Simulation summary

With DFT-r2SCAN, we obtain for NbAg4 (I4/m, tetragonal) a volume of 17.3 Å³ per atom.
Calculations on Ni7Pd2 (P-31m, trigonal) with GAM yield a volume of 12.3 Å³ per atom.
Calculations on TaNbCo2Si4 (P-4m2, tetragonal) with OFR2 yield a volume of 13.1 Å³ per atom.
Calculations on TaMoAuAl5 (Pmm2, orthorhombic) (+0.5% (100) biaxial strain) with DFT-r2SCAN yield a volume of 15.6 Å³ per atom.
With PET-MAD-S 1.6 (machine-learned potential), we obtain for Ta2TiSi3C6 (P3m1, trigonal) a volume of 12.0 Å³ per atom.
Calculations on PtCoNi2Al4 (Amm2, orthorhombic) with DFT-PBEsol yield a volume of 12.3 Å³ per atom.
Calculations on Ba2Sc2O5 (Pbam) (at 6 GPa) with DFT-r2SCAN yield a volume of 14.9 Å³ per atom.
Calculations on GeBi6Te10 (R-3m, rhombohedral) with r2SCAN+D3(BJ) yield a volume of 33.9 Å³ per atom.
Calculations on Y2Sc3GaN6 (Pm) with DFT-HSE06 yield a volume of 12.1 Å³ per atom.
With DFT-r2SCAN, we obtain for RbMgCrF6 (P312, trigonal) a volume of 15.9 Å³ per atom.
With DFT-r2SCAN, we obtain for TiRhPtCu (Pmmm) (at 6 GPa) a volume of 13.5 Å³ per atom.
With PBEsol+D4, we obtain for Be2Zn5S7 (R3m) (+2% biaxial strain in the (0001) plane) a volume of 18.0 Å³ per atom.
Calculations on ScCdGa (P-6m2, hexagonal) with DFT (LDA) yield a volume of 18.2 Å³ per atom.
Calculations on BaAlCuTe2Se (Cmc21, orthorhombic) with DFT-PBEsol yield a volume of 25.9 Å³ per atom.
With DFT-r2SCAN, we obtain for Al2PAs (R3m, rhombohedral) a volume of 21.6 Å³ per atom.
Calculations on Rb2ZnPo2 (Ibam, orthorhombic) with optB88-vdW yield a volume of 41.3 Å³ per atom.
With DFT-r2SCAN, we obtain for In2BiS (R-3m, rhombohedral) a volume of 26.5 Å³ per atom.
With DFT-r2SCAN, we obtain for CdCu7O8 (P3m1, trigonal) (-1% (0001) biaxial strain) a volume of 11.6 Å³ per atom.
With DFT-PBEsol, we obtain for Pt5Si (P-62m, hexagonal) a volume of 14.7 Å³ per atom.
With TM, we obtain for Ni7Hg (Fm-3m, cubic) a volume of 11.6 Å³ per atom.
Calculations on Ti4ZnRh (P4/nmm, tetragonal) (uniaxial [110] strain of +0.75%) with DFT-PBEsol yield a volume of 15.3 Å³ per atom.
With PET-OMAD-S+D3(BJ) (machine-learned potential), we obtain for Sr3Ga2As4 (C2/c, monoclinic) (+1.6% (100) biaxial strain) a volume of 25.7 Å³ per atom.
Calculations on FeCo2Ni2 (R3m, rhombohedral) (-1.5% (0001) biaxial strain) with MEAM (force field) yield a volume of 11.0 Å³ per atom.
With SevenNet-0 (machine-learned potential), we obtain for Ru5Rh (C2/m, monoclinic) (-1.2% (001) biaxial strain) a volume of 13.9 Å³ per atom.
Calculations on C6H2Cl2O4 (P21/c, monoclinic) (under 3 GPa pressure) with PET-OMat-S+D3(BJ) (machine-learned potential) yield a volume of 10.7 Å³ per atom. In experiments on C6H2Cl2O4 (P21/c) at ambient pressure, the volume is 12.31 Å³/atom (100 K, diffraction).
With MACE-MPA-0 (machine-learned potential), we obtain for WAg (Pm-3m, cubic) (under 6 GPa pressure) a volume of 16.2 Å³ per atom.
Calculations on MgZnSe2 (I-42d, tetragonal) with MS1 yield a volume of 24.8 Å³ per atom.
Calculations on cesium hydrogen sulfide (P21/m, monoclinic) with DFT-HSE06 yield a volume of 31.9 Å³ per atom.
With PBE+U, we obtain for CaVB3O7 (Cmme, orthorhombic) a volume of 9.2 Å³ per atom.
With DFT-r2SCAN, we obtain for Ba2MgWO6 (P4/mmm) (P4/mmm order with 33% unlike pairs) a volume of 13.7 Å³ per atom. In experiments on Ba2MgWO6 (Fm-3m), the volume is 13.32 Å³/atom (diffraction).
Calculations on Sn3VN (C2/m, monoclinic) with DFT-r2SCAN (remark: doubtful: the cells may differ in a second way, such as a distortion that only some of them made, so their differences needn't come from the stated change) yield a volume of 21.4 Å³ per atom.
Calculations on W5P4 (I4/m, tetragonal) with PET-OMAD-S (machine-learned potential) yield a volume of 15.5 Å³ per atom.